First-principles data

Q: What does PBEsol give for In₂Ga₄P₃Sb₃ (Pmm2, orthorhombic)?
A: The cell length a is 4.149 angstrom, the unit-cell parameter b is 12.74 angstrom and the c is 5.843 angstrom.

Q: What does PBE give for K₃Ta₂NbO₉ (P-3m1, trigonal)?
A: The cell length a is 5.696 angstrom and the c is 6.976 angstrom.

Task: estimate the PBE result for the point defect Al_Ni (site 1 of 2) in CoNi₃Si₈ (P4/mmm, tetragonal) (1 out of 12).
Answer: cell length a 3.808 angstrom, c 11.18 angstrom, average bond length at the dopant site (8 nearest neighbors) 2.521 angstrom and lattice volume change on a per-atom basis 2.323 %

Task: estimate the PBE result for the point defect Ag_Cd in CdNiTi₂O₆ (R3, rhombohedral) (1 out of 4).
Answer: cell length a 5.194 angstrom, c 14.31 angstrom, average bond length at the dopant site (6 nearest neighbors) 2.337 angstrom and lattice volume change on a per-atom basis -0.277 %

In the lab, CdTe (P63mc) shows a = 4.57, c = 7.47 Å and a density of 5.9 g/cm³ (wurtzite, 300 K).
Task: estimate the PBE result for hexagonal CdTe.
Answer: cell length a 4.675 angstrom, c 7.665 angstrom, ρ 5.494 g cm⁻³, mean nearest-neighbour (NN) spacing 2.865 angstrom and shortest interatomic contact 2.865 angstrom

Task: estimate the PBEsol result for the point defect N_O (next to 2 Ti) in Ba₂NbTiO₆ (P4/mmm, tetragonal) (1 out of 24).
Answer: cell length a 5.708 angstrom, c 4.047 angstrom, average bond length at the dopant site (2 nearest neighbors) 1.939 angstrom and lattice volume change on a per-atom basis 0.275 %

Q: What does PBEsol give for AgTlSn₂P₄ (C2, monoclinic)?
A: The cell length a is 8.310 angstrom, the unit-cell parameter b is 11.55 angstrom, the c is 5.876 angstrom, the ρ is 5.607 g cm⁻³, the mean nearest-neighbour (NN) spacing is 2.490 angstrom and the average nearest-neighbor distance around Ag (CN = 4) is 2.450 angstrom.

Task: estimate the PBE result for the point defect Zr_Hf (site 1 of 2) in Hf₃Ti₂N₅ (R-3m, rhombohedral) (8.33% Zr substitution).
Answer: cell length a 3.154 angstrom, c 38.20 angstrom, average bond length at the dopant site (6 nearest neighbors) 2.276 angstrom and lattice volume change on a per-atom basis 0.170 %

Task: estimate the r2SCAN+D3(BJ) result for the point defect Sb_S in ZrSSe (P6₃mc, hexagonal) (1 out of 8).
Answer: cell length a 3.692 angstrom, c 12.38 angstrom, average bond length at the dopant site (3 nearest neighbors) 2.856 angstrom and lattice volume change on a per-atom basis 1.222 %

Q: What does r²SCAN give for the point defect Hg_Cu in CaCuP (P6₃/mmc, hexagonal) (1 out of 8)?
A: The cell length a is 4.038 angstrom, the c is 8.030 angstrom, the average bond length at the dopant site (3 nearest neighbors) is 2.493 angstrom and the lattice volume change on a per-atom basis is 3.149 %.

As measured, ZnSe (F-43m) has a = 5.669 Å (300 K).
Q: What does PBEsol give for cubic ZnSe?
A: The cell length a is 5.637 angstrom.

Q: What does LDA give for the point defect Sb_Te in PbTe (Fm-3m, cubic) (1 out of 16)?
A: The cell length a is 6.363 angstrom, the average bond length at the dopant site (6 nearest neighbors) is 3.112 angstrom and the lattice volume change on a per-atom basis is -0.929 %.

Q: What does PBEsol give for the point defect Si_Ga in GaAs (I-4m2, tetragonal) (doped at 1 in 16, biaxially strained by +3% in the (001) plane)?
A: The cell length a is 4.127 angstrom, the c is 5.481 angstrom, the average bond length at the dopant site (4 nearest neighbors) is 2.421 angstrom and the lattice volume change on a per-atom basis is -0.291 %.

Measurements on HfPtSi (Pnma) find a = 6.549, b = 3.883, c = 7.506 Å (powder XRD, on the paper's own axes).
Q: What does PBEsol give for HfPtSi (Pnma, orthorhombic)?
A: The cell length a is 6.541 angstrom, the unit-cell parameter b is 3.873 angstrom, the c is 7.504 angstrom, the ρ is 14.04 g cm⁻³, the mean nearest-neighbour (NN) spacing is 2.554 angstrom and the shortest interatomic contact is 2.467 angstrom.

Q: What does r²SCAN give for GaAlAsSb (Pmm2)?
A: The cell length a is 4.183 angstrom, the unit-cell parameter b is 4.187 angstrom and the c is 5.924 angstrom.

Q: What does PBE give for the point defect Al_In in InSb (P3m1, trigonal) (1 out of 18)?
A: The cell length a is 4.665 angstrom, the c is 7.683 angstrom, the average bond length at the dopant site (4 nearest neighbors) is 2.735 angstrom and the lattice volume change on a per-atom basis is -1.048 %.